Computed values

marcasite-type copper diselenide was studied in r²SCAN, where its K_0 equals 73 GPa.
La2Ir3AgAs4 (P-4m2) was studied in r²SCAN, where its K_0 equals 140 GPa.
Within r²SCAN, Ca1 O8 Te1 Zr2 (Cmmm, no. 65) is found to have a K_0 of 182 GPa.
As4 Ca2 Hf1 Ta1 (P2/m, no. 10) was studied in r²SCAN, where its K_0 equals 85 GPa.
Within r²SCAN, Pd1 Pt4 Si3 Sr2 (P-4m2, no. 115) is found to have a K_0 of 128 GPa.
Within r²SCAN+U, Ba1 Ni1 O5 Tm2 (Pnma, no. 62) is found to have a K_0 of 150 GPa.
Au1 K5 O2 Se1 (P4/mmm, no. 123) was studied in r²SCAN+rVV10, where its K_0 equals 29 GPa.
B20 rhodium germanide was studied in r²SCAN, where its K_0 equals 97 GPa.
When BeAl2O4 (Pnma) is measured, the bulk modulus is 242 GPa (chrysoberyl, single crystal, isothermal, pressure derivative assumed 4, static compression). BeAl₂O₄ (beryllium aluminum oxide) (Pnma, no. 62) was studied in r²SCAN, where its K_0 equals 236 GPa.
Ca2La3Sb3 (P63/mcm) was studied in r²SCAN+rVV10, where its K_0 equals 51 GPa.
Eu₂O₂(SO₄) (europium oxysulfate) (C2/c, no. 15) was studied in r²SCAN, where its K_0 equals 119 GPa.
Ta4NbMn (P4/mmm) was studied in r²SCAN, where its K_0 equals 210 GPa.
Ba1 In4 (P-1, no. 2) was studied in r²SCAN, where its K_0 equals 37 GPa.
LaY3Sc4O12 (Pm) was studied in r²SCAN, where its K_0 equals 175 GPa.
Within r²SCAN, Ga1 N1 V3 (Cmcm, no. 63) is found to have a K_0 of 157 GPa.
C14H10BrNS (P-1) was studied in r²SCAN+rVV10, where its K_0 equals 12 GPa.
CsC₈ (cesium graphite) (P6/mmm, no. 191) was studied in r²SCAN, where its K_0 equals 102 GPa.
Within r²SCAN+U, Al1 O4 V1 Zn1 (Imma, no. 74) is found to have a K_0 of 197 GPa.
Within r²SCAN, Co2 Sn3 Te3 (R-3, no. 148) is found to have a K_0 of 80 GPa.
Ni5 V3 (Cmmm, no. 65) was studied in r²SCAN, where its K_0 equals 208 GPa.
La1 Mg1 Si2 (I4₁/amd, no. 141) was studied in r²SCAN, where its K_0 equals 75 GPa.
N8 Nb1 Y3 Zr3 (R-3m, no. 166) was studied in r²SCAN, where its K_0 equals 201 GPa.
As measured, CaMn7O12 (rhombohedral quadruple perovskite, R-3) has a bulk modulus of 190 GPa (single crystal, 300 K, high-pressure single-crystal XRD). cubic CaMn₇O₁₂ was studied in r²SCAN+U, where its K_0 equals 198 GPa.
Within r²SCAN+rVV10, As4 Cd1 Mg1 Sn2 (I-4, no. 82) is found to have a K_0 of 56 GPa.